| Compound | Symmetry | Functional | Remark | Result | observed |
|---|---|---|---|---|---|
| iron disilicide | Fm$\bar{3}$m, no. 225 | r²SCAN | - | largest atomic magnetic moment 0.93 μ_B; J$_{s}$ 0.00 T; absolute spin polarisation at the Fermi level 0.0 %; energy advantage of parallel spin alignment over the best alternative arrangement -14 meV per magnetic atom | - |
| rock-salt cerium monosulfide | - | r²SCAN | - | largest atomic magnetic moment 1.03 μ_B; J$_{s}$ 0.00 T; absolute spin polarisation at the Fermi level 0.0 %; energy advantage of parallel spin alignment over the best alternative arrangement -13 meV per magnetic atom | ordered moment = 0.57 μB (cubic, for Ce, 4.2 K) |
| GdGaAl | P$\bar{6}$m2, no. 187 | r²SCAN | - | largest atomic magnetic moment 7.20 μ_B; J$_{s}$ 0.00 T; absolute spin polarisation at the Fermi level 0.0 %; energy advantage of parallel spin alignment over the best alternative arrangement -13 meV per magnetic atom | - |
| ScCoSb | F-43m | r²SCAN | - | largest atomic magnetic moment 0.92 μ_B; J$_{s}$ 0.00 T; absolute spin polarisation at the Fermi level 0.0 %; energy advantage of parallel spin alignment over the best alternative arrangement -8.9 meV per magnetic atom | - |
| ScUO$_{4}$ | P4/mmm, no. 123 | r²SCAN | the magnetic order is undecided | largest atomic magnetic moment 0.94 μ_B; J$_{s}$ 0.17 T; absolute spin polarisation at the Fermi level 100 %; energy advantage of parallel spin alignment over the best alternative arrangement 1 meV per magnetic atom | - |
| Co3TeO6 | R3 | r2SCAN+U | the magnetic order is undecided | largest atomic magnetic moment 2.59 μ_B; J$_{s}$ 0.00 T; energy advantage of parallel spin alignment over the best alternative arrangement -11 meV per magnetic atom | ordered moment = 2.87 μB (for Co, 1.5 K, neutron powder diffraction) |
| YBCl | P$\bar{3}$m1, no. 164 | r2SCAN+rVV10 | - | largest atomic magnetic moment 0.05 μ_B; J$_{s}$ 0.03 T; absolute spin polarisation at the Fermi level 10 % | - |
| Pr$_{2}$ThAl$_{4}$ | Immm, no. 71 | r²SCAN | 4f moments left out | largest atomic magnetic moment 0.18 μ_B; J$_{s}$ 0.07 T; absolute spin polarisation at the Fermi level 39 %; energy advantage of parallel spin alignment over the best alternative arrangement 7 meV per magnetic atom | - |
| MgNi3C | Pm-3m | r²SCAN | the magnetic order is undecided | largest atomic magnetic moment 0.16 μ_B; J$_{s}$ 0.12 T; absolute spin polarisation at the Fermi level 65 %; energy advantage of parallel spin alignment over the best alternative arrangement 1 meV per magnetic atom | - |
| Y$_{2}$AcPd | Pnma, no. 62 | r²SCAN | - | largest atomic magnetic moment 0.09 μ_B; J$_{s}$ 0.08 T; absolute spin polarisation at the Fermi level 24 % | - |
| LiFeSnO$_{4}$ | Imma, no. 74 | r2SCAN+U | - | largest atomic magnetic moment 4.03 μ_B; J$_{s}$ 0.00 T; energy advantage of parallel spin alignment over the best alternative arrangement -8 meV per magnetic atom | - |
| Ta$_{2}$Ni$_{3}$Si Laves phase | - | r²SCAN | - | largest atomic magnetic moment 0.57 μ_B; J$_{s}$ 0.44 T; absolute spin polarisation at the Fermi level 5 % | - |
| TcFeAl$_{4}$ | F222, no. 22 | r²SCAN | - | largest atomic magnetic moment 1.72 μ_B; J$_{s}$ 0.14 T; absolute spin polarisation at the Fermi level 97 %; energy advantage of parallel spin alignment over the best alternative arrangement 25 meV per magnetic atom | - |
| LaDySi | Pnma, no. 62 | r²SCAN | 4f moments left out | largest atomic magnetic moment 0.41 μ_B; J$_{s}$ 0.25 T; absolute spin polarisation at the Fermi level 7 %; energy advantage of parallel spin alignment over the best alternative arrangement 23 meV per magnetic atom | - |
| EuRu$_{2}$P$_{2}$ | I4/mmm, no. 139 | r²SCAN | - | largest atomic magnetic moment 6.79 μ_B; J$_{s}$ 0.92 T; absolute spin polarisation at the Fermi level 34 %; energy advantage of parallel spin alignment over the best alternative arrangement 9 meV per magnetic atom | - |
| ErYIr2 | Fm-3m | r²SCAN | 4f moments left out; the magnetic order is undecided | largest atomic magnetic moment 0.21 μ_B; J$_{s}$ 0.00 T; absolute spin polarisation at the Fermi level 0.0 %; energy advantage of parallel spin alignment over the best alternative arrangement -3 meV per magnetic atom | - |
| TiNiBi | F$\bar{4}$3m, no. 216 | r2SCAN+rVV10 | - | largest atomic magnetic moment 0.65 μ_B; J$_{s}$ 0.00 T; absolute spin polarisation at the Fermi level 0.0 %; energy advantage of parallel spin alignment over the best alternative arrangement -23 meV per magnetic atom | - |
| ScCoNi | P3m1 | r²SCAN | the magnetic order is undecided | largest atomic magnetic moment 1.67 μ_B; J$_{s}$ 0.38 T; absolute spin polarisation at the Fermi level 36 %; energy advantage of parallel spin alignment over the best alternative arrangement 4 meV per magnetic atom | - |
| LaEuAl4 | F-43m | r²SCAN | the magnetic order is undecided | largest atomic magnetic moment 6.89 μ_B; J$_{s}$ 0.65 T; absolute spin polarisation at the Fermi level 30 %; energy advantage of parallel spin alignment over the best alternative arrangement 3 meV per magnetic atom | - |
| NaBiNi$_{2}$O$_{6}$ | P312, no. 149 | r²SCAN | - | largest atomic magnetic moment 1.56 μ_B; J$_{s}$ 0.00 T; energy advantage of parallel spin alignment over the best alternative arrangement -4 meV per magnetic atom | - |
| VW2B4 | P42/mmc | r²SCAN | - | largest atomic magnetic moment 0.38 μ_B; J$_{s}$ 0.00 T; absolute spin polarisation at the Fermi level 0.0 %; energy advantage of parallel spin alignment over the best alternative arrangement -6 meV per magnetic atom | - |
| EuFeF$_{6}$ | R$\bar{3}$, no. 148 | r²SCAN | - | largest atomic magnetic moment 5.93 μ_B; J$_{s}$ 0.98 T; energy advantage of parallel spin alignment over the best alternative arrangement 4 meV per magnetic atom | - |
| Ba$_{4}$AuGaSn$_{2}$ | Amm2, no. 38 | r2SCAN+rVV10 | - | largest atomic magnetic moment 0.02 μ_B; J$_{s}$ 0.01 T; absolute spin polarisation at the Fermi level 9 % | - |
| K$_{2}$PtPb | Cmcm, no. 63 | r2SCAN+rVV10 | - | largest atomic magnetic moment 0.07 μ_B; J$_{s}$ 0.04 T; absolute spin polarisation at the Fermi level 16 % | - |